DFT results

Calculations on the (11-20) face of ordered AlP0.5As0.5 in No. 160 (3.9 Å film) with LDA yield an ionization potential (IP) of 6.05 eV.

Calculations on the (010) surface of WMoSi4 in Cmmm (11.8 Å film) with LDA (remark: doubtful: it includes the strain energy of another functional's geometry) yield an E_surf of 2.72 J/m².

With WC, we obtain for the (11-20) face of InGa3C3 in No. 187 (6.9 Å film) an electron work function of 4.36 eV.

Calculations on HfTaRu2O8 in No. 12 with r²SCAN yield a V/N of 11.4 Å3/atom.

Calculations on the (100) face of titanium monosilicide in No. 65 (5.4 Å film) with LDA yield an electron work function of 4.17 eV.

With optB88-vdW, we obtain for PdNiInSb in No. 31 a N(E) within ~0.2 eV of E_F of 0.361 states/eV per atom.

With SCC-DFTB+LJ (tight binding), we obtain for a neutral C interstitial in graphite (C) in P63/mmc (48-atom cell, from the pure elements) (remark: doubtful: it includes the strain energy of another functional's geometry) a ΔE_f of 8.21 eV.

Calculations on the (100) face of monoclinic gallium(III) oxide (18.2 Å film) with PBE+D4 yield an electron affinity (EA) of 5.05 eV. Experiment gives it an electron affinity of 4 eV (single crystal, (100) face, photoemission spectroscopy).

Calculations on Si3GeN4O2 in P1 with PBE+D3(BJ) (remark: doubtful: it includes the strain energy of another functional's geometry) yield an E_f of -1.45 eV per atom.

With GGA-PBEsol, we obtain for an ultrathin sheet of W2MoTe2S2Se2 an E_mix (reference: W2MoS4Se2 and W2MoTe4Se2 sheets of the same type) of 2.664 meV atom⁻¹.

Calculations on an In atom occupying a Zn lattice site (next to 4 Se) in MgZn3S2Se2 in No. 156 (1 in 12) with HSE06+D3(BJ) (remark: doubtful: a missing or small moment may come from starting with too little spin, or none) yield a calculated largest energy gap near the Fermi level of 2.194 eV, a calculated electronic gap between occupied and empty levels of 0.000 eV, a total spin magnetic moment of the cell of 0.000 Bohr magnetons and a largest local spin magnetic moment μ_spin of 0.000 Bohr magnetons.

With Stillinger-Weber (force field), we obtain for Cd4SeS3 in P-43m a Debye temperature (elastic) of 309.0 K.

Calculations on the (001) face of rutile hafnia in No. 136 (6.4 Å film) with HSE06@PBE yield an electron affinity (EA) of 1.87 eV. Experiment gives HfO2 (phase not stated) an electron affinity of 2.7 eV.

Calculations on Ta2TiVSe8 in No. 12 with vdW-DF-C09 yield a calculated bandgap energy of 0.00 eV.

Calculations on the (11-20) face of In2GaSbAs2 in No. 156 (6.6 Å film) with HSEsol yield an electron affinity (EA) of 4.38 eV.

With GGA-PBE, we obtain for the (010) face of ordered Zr0.5Ti0.5C in No. 59 (6.8 Å film) (remark: doubtful: it includes the strain energy of another functional's geometry) an E_surf of 1.49 J/m².